Q: What does optB86b-vdW give for CsCl-type IrAl (-0.5% (001) biaxial strain)?
A: The mean atomic volume is 13.5 Å³ per atom.

Measurements on Ru (P63/mmc) find a volume of 13.57 Å³/atom (diffraction).
Q: What does PET-OMAD-S (machine-learned potential) give for Ru?
A: The mean atomic volume is 13.3 Å³ per atom.

Task: estimate the r2SCAN+rVV10 result for WTe2 (R3m).
Answer: mean atomic volume 25.9 Å³ per atom

Q: What does LDA give for MgZnO2 (P3m1) (+1.5% (0001) biaxial strain)?
A: The mean atomic volume is 11.7 Å³ per atom.

Task: estimate the PBEsol result for GaAl2As3 (Imm2).
Answer: mean atomic volume 22.9 Å³ per atom

As measured, unstrained MgO (Fm-3m) has a volume of 9.34 Å³/atom (296 K, diffraction).
Q: What does PET-OMAD-S (machine-learned potential) give for MgO (-1.6% axial strain in the [001] direction)?
A: The mean atomic volume is 9.3 Å³ per atom.

Experiment gives unstrained Mg (P63/mmc) a volume of 23.79 Å³/atom (diffraction).
Q: What does r²SCAN give for hcp Mg (P63/mmc) (+3% biaxial strain in the (0001) plane)?
A: The mean atomic volume is 23.5 Å³ per atom.

Q: What does PBE give for RbW3 (Fm-3m)?
A: The mean atomic volume is 18.4 Å³ per atom.